Formula & Space group & System & observed & Theory & Remark & Result \\
\hline
rhombohedral GeSi$_6$Sn & R3m, #160 & - & - & revPBE & - & computed lowest direct bandgap 0.297 eV \\
orthorhombic HfO$_4$V & Cmmm, #65 & uniaxial strain ε = -1% along [001] & - & PBE & - & atomic volume 11.4 Å^3/atom \\
rhombohedral Li$_2$O$_6$TaV & R3, #146 & - & - & LDA & - & atomic volume 9.9 Å^3/atom \\
orthorhombic GaIn$_3$ & Cmmm, #65 & - & - & PBEsol & - & unit cell dimension a 4.550 Å; unit cell dimension b 4.918 Å; c 8.460 Å; theoretical density 7.265 g cm⁻³; mean nearest-neighbour distance 3.047 Å; minimum first-shell distance around In 2.984 Å \\
monoclinic GaPRu$_2$ & P2$_1$, #4 & uniaxial strain ε = -1% along [001] & - & PBEsol & doubtful: the gap is so narrow that the bands may be crossed or inverted & computed energy gap 0.03 eV \\
orthorhombic CdSSe$_4$Zn$_4$ & Imm2, #44 & sheared by +3.6% between the [001] and [100] axes & - & PBE & - & average electron effective mass 0.10 m0 \\
trigonal LiNa$_3$S$_4$ & P-3m1, #164 & - & - & vdW-DF-cx & doubtful: it includes the strain energy of another functional's geometry & E$_f$ -0.99 eV atom⁻¹ \\
orthorhombic AsNi$_2$P & Amm2, #38 & - & - & r2SCAN & doubtful: it includes the strain energy of another functional's geometry & ΔE relative to the Amm2 ordered structure (39% unlike pairs) 8.526 meV/atom \\
tetragonal HfS$_8$Zr$_3$ & I-42m, #121 & under 1 GPa & - & PBEsol & - & average electron effective mass 0.20 m0 \\
Ag & - & - & shear modulus = 28 GPa (fcc), Young's modulus = 75.8 GPa (fcc), C11 = 120 GPa (fcc, single crystal, 298 K), C12 = 93.67 GPa (300 K, adiabatic), C44 = 44 GPa (fcc, single crystal), Poisson's ratio = 0.37 (fcc, annealed) & GFN1-xTB (tight binding) & - & G$_{Hill}$ 22.05 GPa; VRH Young's modulus 62.11 GPa; elastic tensor component C$_{11}$ 131.3 GPa; elastic tensor component C$_{12}$ 103.7 GPa; elastic tensor component C$_{44}$ 30.18 GPa; Poisson's ratio (Voigt–Reuss–Hill average) 0.408 \\
orthorhombic Co$_9$Fe & Amm2, #38 & uniaxial strain ε = -2% along [010] & - & PET-OMat-S (machine-learned potential) & - & atomic volume 10.6 Å^3/atom \\
AlGa3P4 & P-43m & +2.4% biaxial strain in the (001) plane, other dimensions held & - & GW (G₀W₀@PBEsol) & - & computed energy gap 1.87 eV \\
monoclinic Ge$_5$N$_8$Si & Pm, #6 & under biaxial strain of -1% in the (010) plane & - & PET-OMAD-S+D3(BJ) (machine-learned potential) & - & elastic strain energy 3.127 meV/atom; direction-averaged in-plane stress σ$_{ip}$ (positive for tension) -4.258 GPa \\
monoclinic O$_3$SiZn & Cm, #8 & - & - & PBEsol & - & average electron effective mass 0.31 m0 \\
rhombohedral C$_5$Ta$_8$ & R-3m, #166 & - & - & MACE-MPA-0 (machine-learned potential) & - & lowest Γ-point phonon frequency excluding acoustic modes (imaginary reported as negative) 108.1 cm-1 \\
cubic CoFe & Fd-3m, #227 & - & Fe0.5Co0.5 (alloy): ordered moment = 2.9 μB (for Fe, neutron diffraction) & r2SCAN & - & spin polarization near E$_F$ -69.10 %; max. atomic spin moment m$_s$ 2.724 μB \\